Computed values

Crystal, Space group, Functional, Result, experiment
Fe-Ni-Pt compound Fe3NiPt12, P4/mmm, r2SCAN, Fe 3d electron count per atom (filled states) 6.4; barycentre of the filled part of the Fe 3d band referenced to the Fermi energy -4.18 eV; Ni 3d electron count per atom (filled states) 8.7; barycentre of the filled part of the Ni 3d band referenced to the Fermi energy -1.81 eV; Pt 5d electron count per atom (filled states) 9.0; barycentre of the filled part of the Pt 5d band referenced to the Fermi energy -3.69 eV, -
scheelite-type calcium molybdenum oxide, -, r2SCAN, absolute value of eQV_zz/h at the molybdenum nucleus 3.47 MHz; Mo NQR frequency ν_NQR (highest line) 1.04 MHz; electric field gradient (EFG) V_zz at oxygen nuclei 2.75 ×10²¹ V/m²; (V_xx − V_yy)/V_zz at the O site 0.44; absolute value of eQV_zz/h at the oxygen nucleus 1.70 MHz; O NQR frequency ν_NQR (highest line) 0.493 MHz, "quadrupole coupling 2.94 MHz (for Mo, for ⁹⁵Mo)"
Y-Rh-Au compound YRhAu2, I-4m2, r2SCAN, volume per atom 18 Å³/atom, -
BaWO2F4, P2/c, HSE06, theoretical band-gap energy 5.9 eV, -
Sr3TiMo2O9, C2, r²SCAN+U, avg. Bader vol. (Sr) 16.1 Å³; avg. Bader vol. (Ti) 6.7 Å³; avg. Bader vol. (Mo) 9.9 Å³; avg. Bader vol. (O) 12.7 Å³, -
C15H18N2, P-1, r²SCAN+rVV10, ΔE(VB1–VB2) 0.09 eV, -
barium aluminum silicide (Ba4AlSi3), Pmm2, r2SCAN, "free-carrier plasma frequency 1.69 eV; v_F,rms 3.44 ×10⁵ m/s; ρ_0λ product 69.4 ×10⁻¹⁶ Ω m²; ω_p,min 0.51 eV; ω_p,max 2.41 eV; electrical resistivity times electron mean free path (ρ·λ) for transport along the best axis 39.2 ×10⁻¹⁶ Ω m²", -
C10H18N4O2, P21212, r²SCAN+rVV10, C 2p electron count per atom (filled states) 2.7; DOS-weighted average of E − E_VBM over occupied C 2p states -5.06 eV; H 1s electron count per atom (filled states) 0.7; DOS-weighted average of E − E_VBM over occupied H 1s states -5.65 eV; O 2p electron count per atom (filled states) 4.7; DOS-weighted average of E − E_VBM over occupied O 2p states -3.19 eV, -